First-principles data

We ran r²SCAN+rVV10 on V2S5 (space group P21/m, monoclinic) (biaxial ε_∥ = +0.5%, (001) plane) and found that its energy relative to the unstrained cell is 0.325 meV/atom and its mean in-plane stress, positive in tension is 0.519 GPa.

We ran LDA on Ti6Ga2O (space group Fm-3m) and found that its longitudinal speed of sound in a polycrystal is 6.381 km/s, its transverse speed of sound in a polycrystal is 3.163 km/s and its elastic Debye temperature is 438.6 K.

When InSc2Hf6 (space group Immm, orthorhombic) is calculated with MACE-MPA-0 (machine-learned potential), the shear modulus (Hill average) is 42.80 GPa, the Young's modulus (Hill average) is 111.2 GPa, the highest zone-centre vibration of the computed cell is 154.5 cm⁻¹, the energy of mixing from Sc8In and Hf8In in the I4/mmm structure is 20.75 meV/atom, the Poisson's ratio (Hill average) is 0.299 and the longitudinal speed of sound in a polycrystal is 3.756 km/s.

When AlGaBaSe4 (space group P4/nbm, tetragonal) (biaxial ε_∥ = -1.5%, (001) plane) is calculated with MACE-MPA-0 (machine-learned potential), the energy relative to the unstrained cell is 2.358 meV/atom and the mean in-plane stress, positive in tension is -0.871 GPa.

When Al2TaTi3N2 (space group P3m1, trigonal) is calculated with r²SCAN+SOC, the density of states within about 0.2 eV of the Fermi level is 0.408 states/eV per atom.

When InBN2 (space group P-4m2) is calculated with MS-B86bl, the volume is 10.1 Å³/atom.

When ordered Tl2S0.5Se0.5 (space group C2/m, monoclinic) is calculated with rVV10, the bulk modulus is 23 GPa.

When Pd ((111)-plane biaxial strain: +1.5%, cell clamped out of plane) is calculated with GGA-PBEsol, the resistivity from phonons at 300 K (in the basal plane) is 9.272 μΩ cm, the resistivity from phonons at 300 K (along c) is 8.780 μΩ cm, the electron-phonon coupling constant λ is 0.360 and the electrons' mean free path at 300 K is 6.974 nm. When unstrained Pd (Fm-3m) is measured, the resistivity is 10.54 μΩ cm (polycrystal, 293 K, handbook value). When unstrained Pd (fcc, Fm-3m) is measured, the resistivity is 10.8 μΩ cm (273 K).

We ran r²SCAN50 on Al3GaP2As2 (space group Pmm2, orthorhombic) (at 4.5 GPa) and found that its calculated smallest direct gap is 4.099 eV.

We ran GGA-PBEsol on gamma-CuBr (at 1 GPa) and found that its calculated band gap is 0.47 eV. Experimentally, CuBr (F-43m) at ambient pressure has a band gap of 3.0 eV.

We ran HSE on ScCsGeBr6 (space group P312, trigonal) (under +1.5% shear between [11-20] and [0001]) and found that its calculated smallest direct gap is 3.920 eV.

When K2MgCdAs2 (space group P-4m2) is calculated with mBJ (remark: doubtful), the hole mass (harmonic mean over directions) is 0.658 m_e.